zircon-type LuPO4 (I4_1/amd), at 5 gigapascals by PBE+D3 => computed band gap 6.14 eV; vs measured: LuPO4 (I41/amd) at ambient pressure: optical gap 8.6 eV (host exciton creation energy)
Sc2Bi2Te3 (R-3m) by rev-vdW-DF2 => volume 31.9 Å³ per atom
CoPd (Pm-3m) by RPBE (remark: doubtful: it includes the strain energy of another functional's geometry) => energy relative to the P3m1 structure 109.4 meV/atom
PbSi4C5 (I-4) by SevenNet-l3i5 (machine-learned potential) (remark: without LO-TO splitting) => highest zone-center phonon 735 cm⁻¹
Y2Sc5AlN8 (C222) by DFT-PBEsol => formation energy -1.82 eV per atom
LiMg2Tl (Fm-3m) by DFT-PBE => density of states within about 0.2 eV of the Fermi level 0.314 states/eV per atom, mean Fermi velocity 7.583 10⁵ m/s, Drude plasma energy (mean over directions) 4.861 eV, resistivity times mean free path, ρλ (mean over directions) 17.86 10⁻¹⁶ Ω m²
fluorite-type CoSi2 (Fm-3m), at 10 gigapascals by PET-OMat-S (machine-learned potential) => lowest optical phonon at the zone centre (negative if imaginary) 341.7 cm⁻¹
CsYCdSe3 (Cmcm), +3.6% [010]/[001] shear strain by DFT-PBEsol => hole mass (harmonic mean over directions) 0.445 m_e, energy relative to the unstrained cell 0.925 meV/atom, shear stress 0.273 GPa
wurtzite NiO, lattice fixed to that of ZnO by DFT-PBE => magnetic moment 1.00 μB per atom
CrMoCN (P3m1), biaxially strained by +2% in the (0001) plane by DFT-PBEsol => volume 11.1 Å³ per atom
Ba2LaAg5O6 (C2/m) by DFT-PBEsol => density 7.469 g/cm³, mean distance to the nearest neighbour 2.296 Å, lattice constant a 12.66 Å, lattice constant b 3.655 Å, lattice constant c 10.39 Å, β of the conventional cell 104.1 °
ZrSSe (C2/m), lattice fixed to that of SnSSe by DFT (LDA) => hole mass (harmonic mean over directions) 0.314 m_e
27R-SiC by AM05 => formation energy -0.26 eV per atom; vs measured: SiC (phase not stated): formation enthalpy -65.3 kJ/mol, or -0.338 eV/atom (298 K, marked uncertain)
NbTa (Pm-3m) by PET-OMat-S (machine-learned potential) => volume 18.3 Å³ per atom
Pb4Sn3Te7 (C2/m), +3% axial strain along [100] at fixed cross-section by HSE06@PBE => computed band gap 0.68 eV
Ti5B2Si (I4/mcm), on the lattice of V5B2Si by SCAN => density of states within about 0.4 eV of the Fermi level 1.056 states/eV per atom
Bi2FeAlO6 (R-3), biaxially strained by -2% in the (0001) plane by DFT-HSE06 => computed band gap 3.08 eV
HfTiMo2CN3 (P3m1) by PET-OMAD-S (machine-learned potential) => volume 10.3 Å³ per atom
TaWS4 (P-6m2), biaxially strained by -1% in the (0001) plane by PBE+D3(BJ) => density of states within about 0.2 eV of the Fermi level 0.382 states/eV per atom, energy relative to the unstrained cell 3.444 meV/atom, mean in-plane stress, positive in tension -2.928 GPa
Mn5Sn3Ge4 (I4mm) by DFT-PBE => magnetic moment 0.75 μB per atom
In2Fe2CSe (P4mm), biaxially strained by +0.8% in the (001) plane by DFT-PBEsol => volume 17.4 Å³ per atom
Sc2OSeTe (Cm) by LAK (remark: doubtful: it includes the strain energy of another functional's geometry) => energy relative to the R3m order -52.98 meV/atom
PtNi3GeSi3 (Pm), biaxially strained by +0.5% in the (001) plane by DFT-PBEsol => density of states within about 0.2 eV of the Fermi level 0.281 states/eV per atom, energy relative to the unstrained cell 0.575 meV/atom, mean in-plane stress, positive in tension 1.331 GPa
Li3CuB4C4 (P2/m) by DFT-PBEsol => volume 7.7 Å³ per atom
W4PCl (P4mm) by r²SCAN+rVV10 => density of states within about 0.2 eV of the Fermi level 0.660 states/eV per atom
Ga6TeSe2S3, two-dimensional crystal, uniaxial Δa/a0 = -0.8%, with a the shortest lattice vector by HSE06@PBE => computed band gap 2.69 eV
GaAlP2 (P3m1), under uniaxial strain of +0.5% in the [0001] direction by GLLB-SC => hole mass (harmonic mean over directions) 0.362 m_e
AlBN2 (P-4m2), biaxially strained by +2% in the (110) plane by r²SCAN+D3(BJ) => electron effective mass 0.40 electron masses
LuNbP2I2 (Pm) by PBE+D3(BJ) => lattice constant a 6.194 Å, lattice constant b 3.809 Å, lattice constant c 6.699 Å, density 6.131 g/cm³, mean distance to the nearest neighbour 2.620 Å, β of the conventional cell 90.25 °
AlGa2N3 (Imm2), biaxially strained by +1.5% in the (001) plane by DFT-PBEsol => lattice constant a 3.201 Å, lattice constant b 9.600 Å, lattice constant c 4.378 Å, density 5.146 g/cm³, mean distance to the nearest neighbour 1.918 Å, shortest distance from Ga to its first shell of neighbours 1.955 Å
Ce2CoAgIn (Pmc21), +1% biaxial strain in the (100) plane by DFT-PBE => lattice constant a 3.711 Å, lattice constant b 7.794 Å, lattice constant c 7.952 Å, density 8.113 g/cm³, mean distance to the nearest neighbour 2.745 Å, shortest distance from Co to its first shell of neighbours 2.614 Å
BaZnF4 (Cmc21), +1% uniaxial strain along [100] by HSE06@PBE => computed band gap 7.12 eV